TlBiSe2 (R-3m): calculated and measured properties

Lattice constant a
- calculated, r2SCAN: 4.277 Å
- calculated, PBE: 4.317 Å
- calculated, PBEsol: 4.24 Å
- experiment: 4.24 Å (rhombohedral, hexagonal axes)

Lattice constant c
- calculated, PBEsol: 22.18 Å
- calculated, PBE: 22.91 Å
- calculated, r2SCAN: 22.83 Å
- experiment: 22.3 Å (x-ray diffraction)
- experiment: 22.33 Å (rhombohedral)

Bulk modulus
- calculated, r2SCAN+rVV10: 43 GPa
- calculated, r2SCAN: 40 GPa
- calculated, PET-OMAD-S (machine-learned potential): 39.38 GPa
- calculated, PBEsol: 42.46 GPa
- experiment: 35.1 GPa (powder, equation of state under pressure)